We ran optB86b-vdW on the (110) surface of VNi2Al3 in P4/mmm (7.8 Å film) and found that its work function is 4.71 eV.

When the (010) RbSb surface in #14 (17.9 Å thick film) is calculated with r²SCAN, the work function is 2.99 eV.

We ran HSE06 on the (10$\bar{1}$0) AsS$_2$Y$_3$ surface in #164 (10.2 Å thick film) and found that its work function is 3.41 eV.

We ran PBEsol on the (11-20) surface of Al2B3P4As in R3m (5.2 Å film) and found that its work function is 5.02 eV.

When the (10-11) surface of Pd2AgSn4 in R-3m (3.7 Å film) is calculated with HSE06, the work function is 4.30 eV.

We ran optB86b-vdW on the (001) Ir$_3$Mg$_2$Zn$_6$ surface in #12 (9.5 Å thick film) and found that its work function is 4.11 eV.

When the (111) Cu3Au-type MnPd$_3$ surface (11.1 Å thick film) is calculated with PBEsol, the work function is 4.92 eV.

When the (111) GaMg$_3$ surface in #221 (7.5 Å thick film) is calculated with r2SCAN+SOC, the work function is 3.89 eV.

When the (110) surface of ScBiSe in P4/nmm (10.8 Å film) is calculated with r²SCAN, the work function is 3.63 eV.

When the (10$\bar{1}$0) Ni$_3$TiZn$_2$ surface in #164 (3.5 Å thick film) is calculated with PBEsol, the work function is 3.79 eV.

We ran rMS-RPBEl on a two-dimensional (2D) nanosheet of 4Hb-S$_2$Ta in #194 (2-layer slab) (remark: doubtful) and found that its work function is 5.86 eV. Measurements on S2Ta (P-3m1) find a work function of 5.2 eV.

We ran PBEsol on the (110) PdY$_3$Zn$_2$ surface in #123 (5.0 Å thick film) and found that its work function is 3.23 eV.

We ran r2SCAN+SOC on the (110) RhRu$_5$Ta$_6$ surface in #12 (8.1 Å thick film) and found that its work function is 4.25 eV.

We ran PBEsol on substitutional Mo on the Ta site in a sheet of PtSe$_6$Ta$_2$ (1 out of 6) (remark: doubtful) and found that its work function is 4.84 eV.

We ran LDA on the (100) HfNiPtZn surface in #119 (9.9 Å thick film) and found that its work function is 4.57 eV.

We ran r²SCAN on the (10$\bar{1}$0) CaY$_3$ surface in #194 (12.6 Å thick film) and found that its work function is 3.21 eV.

We ran r2SCAN+rVV10 on the (010) NOSc$_2$ surface in #15 (12.5 Å thick film) and found that its work function is 3.31 eV.

We ran r2SCAN+SOC on the (001) Ag$_2$Pd$_5$ surface in #15 (3.6 Å thick film) and found that its work function is 4.55 eV.

We ran r²SCAN on substitutional Ca on the K site in a sheet of Cl$_4$KOOs (1 out of 4) and found that its work function is 6.85 eV.

When the (100) surface of Ca4Sb2N in I4/mmm (9.5 Å film) is calculated with r²SCAN, the work function is 4.07 eV.

When a (001) film of ScZr8 (about 9 Å thick) is calculated with PBEsol, the work function is 3.88 eV.

When the (110) RhTa$_8$ surface in #139 (13.6 Å thick film) is calculated with HSEsol, the work function is 5.00 eV.

When the (101) AlCr surface in #129 (10.6 Å thick film) is calculated with HSE06, the work function is 3.69 eV.

We ran PBEsol on the (100) Al$_5$BaZn$_2$ surface in #71 (4.2 Å thick film) and found that its work function is 3.97 eV.